Computed values

According to DFT (PBE), the (100) face of Ag3PS4 [Pmn2_1, #31] (t_film = 11.3 Å) has a computed band gap E_g of 1.81 eV. In experiments on bulk Ag3PS4 (Pmn21), the band gap is 2.43 eV (powder, diffuse reflectance). At the DFT-LDA level, the (001) surface of Fe4Co [I4/mmm] (7.0 Å film) shows a near-Fermi-level density of states (DOS, window half-width ≈ 0.2 eV) of 1.271 states/eV per atom, a DOS spin polarization near E_F of -63.16 % and a largest on-site spin moment of 2.799 Bohr magnetons. At the DFT (PBE) level, TiMoCo [Ima2, #46] shows a near-Fermi-level density of states (DOS, window half-width ≈ 0.4 eV) of 1.074 states/eV per atom. According to SCAN, AlB2N3 [I-4m2] has a computed largest spacing between adjacent energy levels near the Fermi level of 3.731 eV and a computed HOMO-LUMO gap of 3.731 eV. At the PBEsol+D3(BJ) level, the (11-20) surface of rhombohedral Bi [R-3m] (9.2 Å film) (remark: doubtful: it includes the strain energy of another functional's geometry) shows a γ_surf of 0.70 J/m2. Measurements on Bi (phase not stated) find a mean surface energy of 0.5 J/m² (513 K). At the RPBE level, the (100) face of SnO2 [P4_2/nmc, #137] (t_film = 10.8 Å) (remark: doubtful: it includes the strain energy of another functional's geometry) shows a γ_surf of 0.59 J/m2. According to DFT (r2SCAN), a neutral Ca vacancy defect in Ca2NI [R-3m, #166] (supercell size: 28 atoms, reference: pure elements) (remark: doubtful: it includes the strain energy of another functional's geometry) has a formation energy of 4.96 eV. At the DFT-LDA level, the (100) face of CoNiSi4 [P4/nmm, #129] (t_film = 3.8 Å) shows a γ_surf of 1.87 J/m2.